DFT results

Crystal & Symmetry & System & Functional & Remark & Result & experiment \\
\hline
MoP2 & C2/m & at 6 GPa & DFT-HSE06 & without LO-TO splitting & highest Γ-point phonon frequency 536 cm^-1 & - \\
Mn$_{3}$WMo$_{2}$Nb$_{3}$Ta$_{3}$ & Imm2, orthorhombic & - & DFT-PBEsol & - & heat of formation -0.12 eV atom⁻¹ & - \\
Bi$_{2}$ZnCaBa & Cmc2$_{1}$, orthorhombic & +1% biaxial strain in the (001) plane & DFT-r2SCAN & - & lowest zone-centre optic mode frequency (negative when imaginary) 42.25 cm^-1 & - \\
FeV$_{3}$Ta$_{2}$ & R-3m, rhombohedral & - & PET-OMat-S (machine-learned potential) & - & lowest zone-centre optic mode frequency (negative when imaginary) 146.4 cm^-1 & - \\
Cs4Na4Po3Te & I4mm & - & B1WC & doubtful: it includes the strain energy of another functional's geometry & ΔE$_{mix}$ vs. P4/nmm CsNaPo and P4/nmm CsNaTe 0.957 meV per atom & - \\
TaPtAl & Imma & - & DFT-PBEsol & - & density of states within about 0.2 eV of the Fermi energy 0.556 states/eV per atom; shear modulus (VRH average) 129.6 GPa; Hill-averaged Young's modulus 326.7 GPa; Poisson's ratio (Hill) 0.261; longitudinal sound velocity v$_{l}$ (polycrystalline) 5.251 km/s; S-wave velocity of the polycrystalline material 2.987 km/s & - \\
ordered Mg$_{0.25}$Zn$_{0.75}$S & Pm, monoclinic & - & DFT-HSE06 & - & calculated E$_{g}$ (direct) 3.526 eV & Mg0.25Zn0.75S (alloy, P63mc): band gap = 3.95 eV (film, 300 K, optical transmission) \\
GaFe$_{5}$ & Cmmm, orthorhombic & +1.6% biaxial strain in the (001) plane, other dimensions held & PBEsol+DMFT & - & calculated energy band gap 0.00 eV & - \\
CaLaSi$_{4}$ & I-4m2, tetragonal & - & DFT-PBEsol & - & heat of formation -0.58 eV atom⁻¹ & - \\
akimotoite (MgSiO3) & R-3 & +3% uniaxial strain along [0001] & DFT-PBEsol & - & calculated energy band gap 5.75 eV & unstrained MgSiO3 (enstatite, Pbca): band gap = 8.8 eV (300 K, normal-incidence specular reflectance) \\
Nb4S3Se5 & P3m1 & +2.4% uniaxial strain along [1-100], other dimensions held & DFT (LDA) & - & density of states within about 0.4 eV of the Fermi energy 0.748 states/eV per atom & - \\
Ga$_{2}$B$_{3}$As$_{3}$Sb$_{2}$ & Imm2, orthorhombic & - & DFT-PBEsol & - & heat of formation 0.14 eV atom⁻¹ & - \\
Zr$_{2}$La$_{2}$O$_{5}$Te$_{2}$ & I4/mmm, tetragonal & - & MACE-MPA-0+D3(BJ) (machine-learned potential) & doubtful: it relaxed to a cell whose proportions differ from the given one's by over 8% & volume 20.2 A^3/atom & - \\
Sr2Zn2GeSn & P-6m2 & on the lattice of Ba2Zn2GeSn & DFT-PBEsol & - & direction-averaged ρλ 49.16 10⁻¹⁶ Ω m²; basal-plane resistivity scaling figure of merit (ρ$_{0λ}$) 37.09 10⁻¹⁶ Ω m²; c-axis resistivity–mean free path product 141.0 10⁻¹⁶ Ω m² & - \\
In$_{3}$AsSb$_{2}$ & P3m1, trigonal & - & DFT (LDA) & - & volume 31.7 A^3/atom & - \\
YSH & P6$_{3}$/mmc, hexagonal & +1% biaxial strain in the (11-20) plane & DFT-PBEsol & - & volume 14.8 A^3/atom & - \\